| Crystal | Space group | System | Functional | Remark | Result | lab value |
|---|---|---|---|---|---|---|
| YTi2InC | P4/mmm | - | DFT-HSE06 | - | calculated band gap 0.00 eV | - |
| Pb6S2Te3Se | Amm2 | - | DFT-HSE06 | doubtful: the cell and its end members may not have kept one structure | mixing energy relative to Pb3SSe2 and Pb3STe2 in the I4/mmm structure 10.29 meV atom⁻¹ | - |
| orthorhombic perovskite potassium niobate | - | - | DFT-PBEsol | without LO-TO splitting | top zone-centre optical mode 576 cm^-1 | highest zone-centre phonon 602 cm⁻¹ (orthorhombic perovskite, ceramic, 300 K, Raman scattering) |
| Cd2SnSSe2 | P3m1 | - | MACE-MPA-0 (machine-learned potential) | - | heat of formation -0.47 eV/atom | - |
| CsRb2TeF | P4/mmm | - | DFT-r2SCAN | - | Debye temperature from elastic constants 167.1 K | - |
| NaO | P63/mmc | at 4.5 GPa | DFT-PBEsol | - | V/N 11.4 A^3/atom | NaO (P-62m) at ambient pressure: volume 12.48 Å³/atom (diffraction) |
| ScZr2Mg | I-4m2 | - | DFT-PBEsol | without LO-TO splitting | top zone-centre optical mode 260 cm^-1 | - |
| Cu2GeS3 | Imm2 | -1.2% uniaxial strain along [001] | DFT-HSE06 | - | E(ε) − E(0) 0.476 meV atom⁻¹; uniaxial stress (tension positive) -0.683 GPa | - |
| Hf3Fe2Ni | P4/mmm | [100] axis strained uniaxially by +1% | DFT-PBEsol | without LO-TO splitting | top zone-centre optical mode 223 cm^-1 | - |
| Hf3ZnAl2 | P4/mmm | - | AM05 | - | DOS within ~0.2 eV of E_F 0.809 states/eV per atom | - |
| Mg2CuInSe4 | Cm | - | PBEsol+D3 | doubtful: it includes the strain energy of another functional's geometry | heat of formation -0.78 eV/atom | - |
| Mg2Pd3Sb | P-3m1 | ε_biax = +2.4% in the (0001) plane, all other strains zero | AM05+SOC | - | DOS within ~0.2 eV of E_F 0.355 states/eV per atom | - |
| AgBiOSe | P4/nmm | - | DFT-HSE06 | without LO-TO splitting | top zone-centre optical mode 419 cm^-1 | - |
| CuTlTe2 | I-42d | - | SCAN+rVV10 | - | calculated band gap 0.00 eV | CuTlTe2 (phase not stated): band gap 0.9 eV |
| Pt6In2N | Fm-3m | - | SOGGA | - | heat of formation 0.04 eV/atom | - |
| In2O3 | P63/mmc | - | DFT-r2SCAN | - | V/N 13.4 A^3/atom | In2O3 (R-3c): volume 12.61 Å³/atom (diffraction) |